[r²SCAN+U] potassium ferrite (R32, #155): energy of formation = -1.77 eV/atom; vs observed: KFeO2 (Pbca): formation enthalpy = -691 kJ/mol (298 K, thermochemical tables)
[r²SCAN+D4] arsenic(III) iodide (P6₃, #173): energy of formation = -0.17 eV/atom; vs observed: AsI3 (R-3): formation enthalpy = -13.6 kcal/mol (298 K)
[r²SCANh] CdPdO₂ (Pmna, #53): energy of formation = -0.88 eV/atom
[r²SCAN+U] LiZnCrF₆ (P312, #149): energy of formation = -2.91 eV/atom
[r2SCAN] Zr₂NiAs (P2₁/m, #11): energy of formation = -0.79 eV/atom
[r²SCAN+U] KLiNi₂O₄ (Cmcm, #63): energy of formation = -1.34 eV/atom
[r2SCAN] Mn₂Ni₄GaGe (P4/mmm, #123): energy of formation = -0.35 eV/atom
[PBE] Li₁₃Zn₅Si₂ (R3m, #160): energy of formation = -0.20 eV/atom